Simulation summary

Formula; Space group; System; expt.; Theory; Remark; Result
CuZn₂O₃; Pm, No. 6; -; -; r2SCAN; -; "density 5.87 g/cm³; energy above competing phases 36 meV/atom; cohesive energy 3.87 eV/atom"
LiMnSb; P4/nmm; -; -; r²SCAN+rVV10; -; "density 4.94 g/cm³; energy above competing phases -63 meV/atom; cohesive energy 3.12 eV/atom"
Sn₆(S₆)(P₂S₆)₆; P1, No. 1; -; -; r²SCAN+rVV10; -; "density 2.92 g/cm³; energy above competing phases 8 meV/atom; cohesive energy 3.54 eV/atom"
ordered Mg₀.₂₅Zn₀.₇₅O; I-42m, No. 121; -; Mg0.25Zn0.75O (alloy, P63mc): band gap = 3.83 eV (film, optical absorption); HSE06; -; calculated band gap 3.08 eV
AgAu₅Se₃; Imma, No. 74; -; -; r²SCAN+rVV10; -; magnetic moment 0.00 μB/atom
Bi₂RuO₅; P2₁/c, No. 14; -; -; r2SCAN; -; "density 8.44 g/cm³; energy above competing phases 97 meV/atom; cohesive energy 4.29 eV/atom"
Ge₂TaO₆; P-31m, No. 162; -; -; r2SCAN; -; calculated band gap 0.00 eV
Ta₂NiO₄Se₂; Cmmm, No. 65; -; -; r²SCAN+rVV10; -; formation energy -2.08 eV/atom
(103) Ta₄CrSi₃ surface; I4/mcm, No. 140; -; -; r2SCAN; -; work function 4.24 eV
Cu₄AlB; Aem2, No. 39; no spin; -; r2SCAN; -; "density 6.81 g/cm³; cohesive energy 4.11 eV/atom; states at Fermi level 0.284 per eV per atom"
ScIrS₃; R-3, No. 148; -; -; r²SCAN+rVV10; -; "density 5.69 g/cm³; energy above competing phases 62 meV/atom; cohesive energy 5.51 eV/atom"
Na₂TcPb; P-6m2, No. 187; -; -; r2SCAN; -; volume 25.1 Å³/atom
La2MnIrN4; C2/c; -; -; r2SCAN; the magnetic order is undecided; magnetic moment 0.24 μB/atom
GeW₂O₆; Pm, No. 6; -; -; r2SCAN; -; volume 15.0 Å³/atom
Ni₂MoS₅; P2/m, No. 10; -; -; r²SCAN+rVV10; the magnetic order is undecided; magnetic moment 0.00 μB/atom
Mn(O₂)(OH)₂·2H₂O; P2₁/c, No. 14; -; -; r²SCAN+U+rVV10; -; formation energy -1.08 eV/atom